1. scheelite SrWO4 in I41/a: PBE+D3 high-frequency dielectric constant 3.52
2. Li$_2$In$_2$SiS$_6$ in Cc: DFT-PBEsol cell volume per atom 21.6 Å3/atom [experiment: volume = 21.87 Å³/atom (296 K, diffraction)]
3. AlB2-type manganese diboride in P6/mmm: hybrid DFT (HSE06) cell volume per atom 8.3 Å3/atom [experiment: volume = 7.92 Å³/atom (diffraction)]
4. rock-salt ytterbium monoselenide: DFT-PBEsol formation energy from the elements -1.99 eV/atom [experiment: formation enthalpy = -443.9 kJ/mol (298 K, mean of second and third law, EuSe thermal functions used, Knudsen weight loss)]
5. CsGdCdSe$_3$ in Cmcm, on the r2SCAN+rVV10 structure: hybrid DFT (HSE06) calculated electronic band gap 3.12 eV [experiment: band gap = 2.6 eV (single crystal, (010) face)]
6. C15 HfCo$_2$: MS2 a-axis lattice constant 6.851 Å [experiment: a = 6.896 Å (C15, 298 K)]
7. cobalt niobate in Pbcn: r²SCAN+rVV10 magnetic moment 0.33 Bohr magnetons per atom
8. manganese phosphorus trisulfide in C2/m: DFT (r2SCAN) (remark: in its own antiferromagnetic order) magnetic moment 0.00 Bohr magnetons per atom